WN2 (tungsten dinitride) [P-6m2], +1% uniaxial strain along [1-100]
functional: optB88-vdW
atomic volume: 10 Å³/atom
lab value: unstrained WN2 (R-3m): volume = 13.18 Å³/atom (diffraction)

O8 Ta3 W1 [Cm], at 6 GPa
functional: PET-OMat-S (machine-learned potential)
atomic volume: 13 Å³/atom

Hg5 S1 Se2 Te2 [Imm2]
functional: Stillinger-Weber (force field)
atomic volume: 30 Å³/atom

rhombohedral aluminum carbide [R-3m]
functional: SevenNet-0 (machine-learned potential)
atomic volume: 12 Å³/atom
lab value: volume = 11.42 Å³/atom (diffraction)

Mo3 Se12 W1 [Pm]
functional: rVV10
atomic volume: 28 Å³/atom

Ag1 Br2 In1 [P-3m1]
functional: MACE-MPA-0 (machine-learned potential)
atomic volume: 31 Å³/atom

Mg1 Mn1 O1 S1 [Cm]
functional: MACE-MPA-0 (machine-learned potential)
atomic volume: 15 Å³/atom

Ti2NbVSi8 [C222]
functional: PET-MAD-S 1.6 (machine-learned potential)
atomic volume: 14 Å³/atom

Au1 Cu2 Sn3 [Cm]
functional: r2SCAN+D3(BJ)
atomic volume: 20 Å³/atom

Al1 Ga1 N5 Sc3 [Imm2], +1.5% biaxial strain in the (010) plane
functional: MACE-MPA-0 (machine-learned potential)
atomic volume: 11 Å³/atom

Ge1 O8 Si3 [C2], +2% biaxial strain in the (100) plane
functional: DFT (LDA)
atomic volume: 14 Å³/atom

ReCrO4 [Immm], +1.5% uniaxial strain along [001]
functional: DFT-PBE
atomic volume: 11 Å³/atom
lab value: unstrained ReCrO4 (C2/m): volume = 10.23 Å³/atom (diffraction)

TaVSi4 [P6222]
functional: DFT (LDA)
atomic volume: 13 Å³/atom

BaSrF2I2 [R-3m]
functional: DFT-PBEsol
atomic volume: 32 Å³/atom

Cd1 Hg3 Se1 Te4 Zn1 [Cm], +1.6% biaxial strain in the (010) plane
functional: AM05
atomic volume: 33 Å³/atom

Hf1 O8 Si2 Zr1 [Pm]
functional: SevenNet-l3i5 (machine-learned potential)
atomic volume: 11 Å³/atom